Calculated properties

According to revPBE, Ba2ZrSnO6 (P4/mmm, no. 123) has a formation energy of -2.64 eV per atom.

According to PBE+D3(BJ), β-GaSe (remark: without LO-TO splitting) has a highest Γ-point phonon frequency of 304 cm⁻¹. As measured, GaSe (P63/mmc) has a highest zone-centre phonon of 306.4 cm⁻¹ (hexagonal layered (beta), single crystal, Raman scattering).

At the BLYP level, a 2D sheet of VCl3 shows a vacuum work function of 5.86 eV.

At the SevenNet-0 (machine-learned potential) level, RuNiSi4 (R-3m, no. 166) shows a K0 of 140 GPa.

At the revPBE+D3(BJ) level, orthorhombic SrSnO3 (Pnma, no. 62) (+2% uniaxial strain along [010], other dimensions held) shows a harmonic average of the effective mass of holes over crystal directions of 2.256 m0.

According to DFT-r2SCAN, NiCu2Zn (P4/mmm) (+1% biaxial strain in the (001) plane) has a density of states within about 0.2 eV of the Fermi energy of 0.269 states/eV per atom, a mean carrier speed at the Fermi energy of 6.711 10⁵ m/s, a strain energy of 1.363 meV per atom and an average in-plane normal stress (+ tensile, − compressive) of 1.839 GPa.

At the SCAN level, NiHfO3 (R-3) (spins ferromagnetic) shows a net magnetic moment μ of 0.40 μB per atom.

At the DFT-r2SCAN level, PbSnO3 (Amm2, no. 38) shows an atomic volume of 13.8 Å3/atom. As measured, PbSnO3 (Fd-3m) has a volume of 15.39 Å³/atom (diffraction).

According to r²SCAN+rVV10, VNbCB (R3m, no. 160) (+1% uniaxial strain along [0001]) has an atomic volume of 10.6 Å3/atom.

According to DFT-PBEsol, NbNO (C2/m) has a crystal density of 5.090 g/cm³, a mean nearest-neighbour (NN) spacing of 1.928 angstrom, a cell length a of 13.02 angstrom, a lattice constant b of 3.848 angstrom, a cell length c of 6.725 angstrom and a β (conventional cell) of 107.8 deg.

According to DFT-PBE, FeB-type TiSi (Pnma, no. 62) (+3% uniaxial strain along [001]) has a cell length a of 6.489 angstrom, a lattice constant b of 3.628 angstrom, a cell length c of 5.159 angstrom, a crystal density of 4.153 g/cm³, a mean nearest-neighbour (NN) spacing of 2.499 angstrom and a smallest first-neighbour distance of titanium of 2.580 angstrom. In experiments on TiSi (Pnma), a = 6.55, b = 3.64, c = 4.99 Å (published cell of synthetic TiSi, on the paper's own axes). In experiments on unstrained TiSi (Pnma), the density is 4.21 g/cm³ (X-ray).

At the DFT-PBEsol level, half-Heusler TiNiSb shows a cell length a of 5.872 angstrom, a crystal density of 7.489 g/cm³ and a mean nearest-neighbour (NN) spacing of 2.543 angstrom. When TiNiSb (F-43m) is measured, a = 5.878 Å (diffraction).

At the LAK level, As3Ga2AlN6 (Cm) shows a theoretical energy band gap of 1.53 eV.

At the PBE+D3(BJ) level, a 2D sheet of ordered GaSe0.5S0.5 (+2% biaxial strain in its plane) (remark: doubtful) shows an IP of 6.10 eV.

At the BLYP level, TaNb2MoC3 (R3m, no. 160) shows a density of states within about 0.2 eV of the Fermi energy of 0.231 states/eV per atom.

According to DFT-r2SCAN, Ba2ZrPbO6 (P4/mmm, no. 123) has a theoretical energy band gap of 1.73 eV.

According to DFT-PBE, Fe2CoNi (P4/mmm, no. 123) (-1% biaxial strain in the (001) plane) has a cell length a of 2.862 angstrom, a crystal density of 8.285 g/cm³, a mean nearest-neighbour (NN) spacing of 2.459 angstrom, a smallest first-neighbour distance of cobalt of 2.455 angstrom and a longest center-to-vertex distance in the Co coordination polyhedron of 2.862 angstrom.

At the DFT (LDA) level, Na2PtO2 (Immm, no. 71) (-2.4% biaxial strain in the (001) plane) (remark: without LO-TO splitting) shows a highest Γ-point phonon frequency of 577 cm⁻¹.

At the DFT-PBE level, PtIrNiAl (R3m, no. 160) shows a crystal density of 14.01 g/cm³, a mean nearest-neighbour (NN) spacing of 2.486 angstrom, a cell length a of 4.318 angstrom, a cell length c of 20.82 angstrom and an average distance from the Pt site to its first coordination shell of 2.802 angstrom.

According to HSE06@PBE, Al4B3P7 (Cm) has a theoretical lowest direct bandgap of 1.673 eV.

According to rev-vdW-DF2, GeSi3C3Sn (P3m1) (at 6 GPa) has a ΔV/V0 of -6.027 %.

At the optB88-vdW level, HfZrO4 (P-4m2) shows a theoretical energy band gap of 4.24 eV.

At the DFT-r2SCAN level, In6Al2N7As (Cm, no. 8) shows a density of states within about 0.4 eV of the Fermi energy of 0.052 states/eV per atom.

At the DFT (LDA) level, hexagonal CsMgCl3 (P63/mmc, no. 194) (-0.75% uniaxial strain along [0001]) shows a conduction-band effective mass of 0.34 m0.